According to LDA, Cu2SSe in P3m1, #156 (+1.5% biaxial strain in the (0001) plane) has a volume of 17.6 Å³ per atom. At the PET-MAD-S 1.6+D3(BJ) (machine-learned potential) level, Ba2SnPbO6 in Fm-3m, #225 (-1% biaxial strain in the (001) plane) shows a volume of 14.7 Å³ per atom. According to MACE-MPA-0 (machine-learned potential), BaAg2O2 in I4_1/amd, #141 has a volume of 19.7 Å³ per atom. According to PET-OMat-S (machine-learned potential), FeN (iron mononitride) in I4/mmm, #139 has a volume of 8.2 Å³ per atom. In experiments on FeN (F-43m), the volume is 9.99 Å³/atom (diffraction). At the r²SCAN+D3(BJ) level, Sb4S3Te3 in C2/m, #12 shows a volume of 29.2 Å³ per atom. At the PBE level, K2FeCoSe4 in C2, #5 shows a volume of 27.4 Å³ per atom. At the PBE level, Pb5S2Se3 in R-3m, #166 shows a volume of 28.8 Å³ per atom. According to PBE+U, EuHfCu7 in C2/m, #12 has a volume of 15.2 Å³ per atom. At the PBEsol level, Li4GeO4 (lithium orthogermanate) in P-1, #2 (-2% biaxial strain in the (001) plane) shows a volume of 9.5 Å³ per atom. Measurements on unstrained Li4GeO4 (Cmcm) find a volume of 9.60 Å³/atom (diffraction). According to PBE, CoPd2Au2Cu in Pm, #6 has a volume of 15.2 Å³ per atom. At the PBE level, CTi2O6 in C222, #21 shows a volume of 15.4 Å³ per atom. At the PET-MAD-S 1.6 (machine-learned potential) level, Cs2AuSbI6 in P4/mmm, #123 shows a volume of 43.3 Å³ per atom. According to PBE, SnPbGeSiO8 in P2 has a volume of 10.9 Å³ per atom. At the PBE level, KNbSe3 in R3m shows a volume of 28.0 Å³ per atom. At the PBE level, Pb2Ge5C in P3m1 shows a volume of 25.5 Å³ per atom. According to MEAM (force field), Co3Pd in P-3m1, #164 (-1.5% uniaxial strain along [0001]) has a volume of 12.1 Å³ per atom.